Simulation summary

formula & space group & case & theory & remark & result & experimental value \\
\hline
Ta$_3$MoAl$_2$C$_2$ & #156 & - & PET-OMAD-S (machine-learned potential) & - & volume 14 Å³/atom & - \\
In2AlSb3 & Imm2 & - & r2SCAN meta-GGA & without LO-TO splitting & highest zone-center phonon frequency 302 cm-1 & - \\
Ti$_2$Sn & #194 & under biaxial strain of -1.5% in the (0001) plane & HSE06 hybrid DFT & - & volume 17 Å³/atom & unstrained Ti2Sn (P63/mmc): volume = 17.81 Å³/atom (diffraction) \\
HfSnPtSe$_5$S & #1 & - & r²SCAN+rVV10 & doubtful & hole mass (harmonic mean over directions) 0.873 m_e & - \\